{"formula": "monoclinic Ge5HfN8", "sg": "Pm, no. 6", "xc": "GGA-PBE", "me* [m_0]": 0.25}
{"formula": "orthorhombic InGaAlN3", "sg": "Imm2, no. 44", "xc": "revTPSS", "remark": "doubtful", "me* [m_0]": 0.27}
{"formula": "tetragonal ordered In0.25Ga0.25Al0.5N", "sg": "P-42m, no. 111", "case": "(100) plane strained biaxially by +4.5%", "xc": "LDA", "me* [m_0]": 0.20}
{"formula": "monoclinic SrC2N2Se2", "sg": "C2/c, no. 15", "case": "-3.6% strain along [001], no Poisson relaxation", "xc": "GGA-PBEsol", "remark": "doubtful", "me* [m_0]": 1.38}
{"formula": "tetragonal ordered Sc0.5Al0.5YN2", "sg": "P-42m, no. 111", "xc": "GGA-PBEsol", "me* [m_0]": 0.34}
{"formula": "monoclinic molybdenum sulfoselenide", "sg": "C2/m, no. 12", "case": "(100) plane strained biaxially by -2%", "xc": "r2SCAN+rVV10", "remark": "doubtful", "me* [m_0]": 0.52}
{"formula": "monoclinic Sb2SSeI2", "sg": "P2_1/m, no. 11", "xc": "r²SCAN", "me* [m_0]": 0.37}
{"formula": "orthorhombic zirconium orthogermanate", "sg": "Pmn2_1, no. 31", "case": "(100) plane strained biaxially by -1.5%", "xc": "r²SCAN", "me* [m_0]": 0.44}
{"formula": "defect chalcopyrite zinc gallium sulfide", "xc": "SCAN", "me* [m_0]": 0.25}
{"formula": "ZnV2O6", "sg": "C2", "case": "+2.25% biaxial strain in the (001) plane", "xc": "r²SCAN", "remark": "doubtful: the k-points may have missed a band edge, or a crossing of bands", "me* [m_0]": 4.28}
{"formula": "W3MoSe8", "sg": "P-6m2", "case": "+1% uniaxial strain along [11-20]", "xc": "r2SCAN+rVV10", "remark": "doubtful", "me* [m_0]": 0.57}
{"formula": "cadmium thiogallate (CdGa2S4)", "xc": "r²SCAN", "me* [m_0]": 0.23, "observed": "electron mass 0.21 m_e (single crystal, along c, 10 K, analysis of measured exciton spectra)"}